Computed values

Q: What does r²SCAN give for cubic antiperovskite Sr₃AsN?
A: The theoretical band gap is 0.80 eV.

Task: estimate the HSE result for MgHgF4 (P21/c).
Answer: theoretical band gap 4.25 eV

Q: What does HSE give for VO(SeO3) (P21/c)?
A: The theoretical band gap is 3.46 eV.

Task: estimate the r²SCAN result for fluor-topaz (Al₂SiO₄F₂).
Answer: theoretical band gap 6.93 eV

Task: estimate the HSE result for orthorhombic Sr₃SiS₄ (Pmmm).
Answer: theoretical band gap 1.73 eV

Task: estimate the HSE result for orthorhombic SnGeSe₂ (Pmc2₁).
Answer: theoretical band gap 1.10 eV

Q: What does HSE give for GeSiSe3 (C2/m)?
A: The theoretical band gap is 1.42 eV.

Q: What does r2SCAN+rVV10 give for MgGa2Se2S2 (R-3m)?
A: The theoretical band gap is 1.82 eV.

Q: What does HSE give for monoclinic Mg₂NbN₃ (C2/c)?
A: The theoretical band gap is 2.30 eV.

Task: estimate the G0W0 with spin-orbit coupling result for chalcopyrite CdGeAs2 (I-42d).
Answer: theoretical band gap 0.37 eV
When it is measured, the band gap is 0.57 eV.

Q: What does r2SCAN+U give for orthorhombic MnSnF₄ (Cmc2₁)?
A: The theoretical band gap is 3.83 eV.

Q: What does HSEsol give for Sr2Nb2O7 (Cmc21)?
A: The theoretical band gap is 4.14 eV.
Experimentally, Sr2Nb2O7 (Cmc21) has a band gap of 4.0 eV (layered perovskite).

Task: estimate the HSE result for rhombohedral TlDySe₂ (R-3m) (remark: 4f levels left out).
Answer: theoretical band gap 1.78 eV

Q: What does r²SCAN give for tetragonal Lu₂Ru (I4/mcm)?
A: The theoretical band gap is 0.00 eV.

Q: What does r²SCAN give for AcB6 (Pm-3m)?
A: The theoretical band gap is 0.00 eV.

Task: estimate the HSE06+D3 result for PbZrS3 (Pnma).
Answer: theoretical band gap 1.67 eV

Q: What does r²SCAN give for hexagonal Hf₆NiAl₂ (P-62m)?
A: The theoretical band gap is 0.00 eV.

Q: What does HSE give for tetragonal NbSiO₄ (I4₁/amd)?
A: The theoretical band gap is 2.25 eV.

Q: What does r²SCAN give for half-Heusler HfNiSn?
A: The theoretical band gap is 0.51 eV.
As measured, it has a band gap of 0.22 eV (half-Heusler, approximate, undoped).

Q: What does HSE give for orthorhombic BaAl₄S₇ (Pmn2₁)?
A: The theoretical band gap is 4.05 eV.

Task: estimate the r²SCAN result for monoclinic Sr₂AuPb₂ (C2/m).
Answer: theoretical band gap 0.00 eV

Task: estimate the HSE result for monoclinic Li₃P₁₁ (Cm).
Answer: theoretical band gap 1.78 eV

Task: estimate the r²SCAN result for orthorhombic Sr₃Au₈ (Immm).
Answer: theoretical band gap 0.00 eV

Task: estimate the HSE result for In3AlP4 (P-43m).
Answer: theoretical band gap 2.07 eV
In the lab, In3AlP4 (alloy, P63mc) shows a band gap of 2.05 eV (nanostructure, 300 K, cathodoluminescence).

Task: estimate the GGA-PBEsol result for rocksalt ThSe.
Answer: theoretical band gap 0.00 eV
Measurements on it find a band gap of 0 eV (a metal, no gap).

Q: What does HSE give for Ag5Hg4P8Cl5 (C2/m)?
A: The theoretical band gap is 1.96 eV.

Q: What does r2SCAN+U give for monoclinic Sr₂MnSn₂O₈ (C2/m)?
A: The theoretical band gap is 2.92 eV.

Task: estimate the HSE result for monoclinic HfVO₄ (C2/m).
Answer: theoretical band gap 3.19 eV

Q: What does r²SCAN give for A-site-ordered perovskite NaCu₃Ru₄O₁₂?
A: The theoretical band gap is 0.00 eV.

Task: estimate the HSE result for beta-BaMo₂TeO₉.
Answer: theoretical band gap 4.09 eV

Q: What does HSE give for monoclinic Ag₃P₁₁ (Cm)?
A: The theoretical band gap is 1.44 eV.

Q: What does DD-r2SCANH with spin-orbit coupling give for tetragonal MgBeTe₂ (I-42d)?
A: The theoretical band gap is 3.09 eV.